First-principles data

formula	symmetry	measured	theory	bulk modulus [GPa]
CsRbSc₆In₆(NO₂)₂F₄₀	Pm	-	r2SCAN meta-GGA	44
mazorite (Ba₃(PO₄)₂)	-	-	r2SCAN+rVV10	87
Tl₂RaGeTe₄	P4̄2₁c	-	r2SCAN meta-GGA	22
CdTh₅Se₄	I4/m	-	r2SCAN+rVV10	97
K3SiTe3	C2/m	-	r2SCAN meta-GGA	16
Ti3VFe4Sb4	Pm	-	r2SCAN meta-GGA	94
Mg3GePo4	Pm-3m	-	r2SCAN meta-GGA	45
MnCoGe	P6₃mc	-	r2SCAN meta-GGA	132
PdHgSn	F-43m	-	r2SCAN meta-GGA	75
ScTi₃Mn₈	R3m	-	r2SCAN meta-GGA	37
ScTi2O5	Cc	-	r2SCAN+U	187
TcNi2B2	Pmmm	-	r2SCAN meta-GGA	294
ZrGe₂	Cmcm	-	r2SCAN meta-GGA	117
MnPd₂Au₂	C2/m	-	r2SCAN meta-GGA	154
ZrNb₃Fe₈	P3m1	-	DFT (PBEsol)	193
Sn₃Sb₄	P4̄3m	-	r2SCAN+rVV10	35
GdSbO₃	Pnma	-	r2SCAN meta-GGA	115
W₇Mo	R3̄m	-	r2SCAN meta-GGA	315
V2O5	P4/nmm	V2O5 (Pmmn): bulk modulus 50 GPa	r2SCAN+U+rVV10	63
LaCuAl3	I4mm	-	r2SCAN meta-GGA	86
bixbyite-type Tm₂S₃	-	-	r2SCAN meta-GGA	74
NaCaFe₂Te₄	P2/m	-	r2SCAN meta-GGA	44
K₈Ag₂MoS₈	Cc	-	r2SCAN meta-GGA	14
Sr₂Fe₂Rh₃B₄	Fmmm	-	r2SCAN meta-GGA	140
BaSc2Se4	P2/m	-	r2SCAN meta-GGA	46
TiVAl₄	I4₁md	-	DFT (PBEsol)	123
In₂Ge₂Te	I4₁/amd	-	r2SCAN+rVV10	47
Ti₃Co₃GaGe₂	P6̄2m	-	r2SCAN meta-GGA	158
MnFe₃In₄O₁₂	Pmma	-	r2SCAN+U+rVV10	191
FeF3	P63/m	FeF3 (R-3c): bulk modulus 14 GPa (time-of-flight neutron powder diffraction to 8.28 GPa)	r2SCAN+U	20
Li₄NbO₅	P1̄	-	r2SCAN meta-GGA	82
K₂ZnSn	P6₃/mmc	-	r2SCAN+rVV10	15